ordered WS0.75Se1.25 (space group P3m1, no. 156), -1.2% biaxial strain in the (0001) plane | rVV10 | mean atomic volume 19.9 Å^3/atom
AlB2-type ZrB2 | r²SCAN | mean atomic volume 10.3 Å^3/atom [measured: volume = 10.18 Å³/atom (diffraction)]
KNbO3 (space group Amm2, no. 38), +1.6% biaxial strain in the (010) plane | r²SCAN | E_strained − E_unstrained 6.714 meV/atom | mean in-plane stress (negative in compression) 4.997 GPa
WP4 (space group C2/c, no. 15) | optB88-vdW | electronic density of states near the Fermi level (within about 0.2 eV) 0.115 states/eV per atom
CaIn2Si2 (space group C2/m, no. 12) | r²SCAN | electronic density of states near the Fermi level (within about 0.4 eV) 0.127 states/eV per atom | maximum phonon frequency at Γ (simulation cell) 311.9 cm^-1
CaAgCuSi2 (space group I-4m2, no. 119), at 4.5 GPa | PBEsol (remark: without LO-TO splitting) | maximum zone-center phonon frequency (no LO-TO splitting) 473 cm^-1
cassiterite (SnO2), -0.8% uniaxial strain along [110] | HSE06 | mean atomic volume 11.9 Å^3/atom [measured: unstrained SnO2 (P42/mnm): volume = 11.92 Å³/atom (diffraction)]
Ba2Sc2O5 (space group C2/m) | SevenNet-l3i5 (machine-learned potential) | Hill shear modulus 39.71 GPa | isotropic Young's modulus in the Voigt–Reuss–Hill (VRH) scheme 101.0 GPa | Poisson's ratio (Hill) 0.272 | polycrystalline longitudinal elastic wave velocity v_l 5.151 km/s | transverse wave speed c_T in a polycrystalline solid 2.884 km/s | Debye temperature Θ_D from the average sound velocity 370.4 K
Rb2PdF5 (space group P4/mmm, no. 123), +2.4% biaxial strain in the (100) plane | r2SCAN+SOC | mean atomic volume 20.0 Å^3/atom
Cs2O8IBr (space group I-4m2, no. 119), +0.5% biaxial strain in the (001) plane | LDA | mean atomic volume 19.8 Å^3/atom
CaMg2S3 (space group P-3m1, no. 164) | DD-PBE0 | calculated electronic band gap 4.11 eV
Li2H4O2BrI (space group Pmm2, no. 25), +1% uniaxial strain along [001], other dimensions held | G0W0+BSE | refractive index n at 589 nm with electron-hole interaction 1.809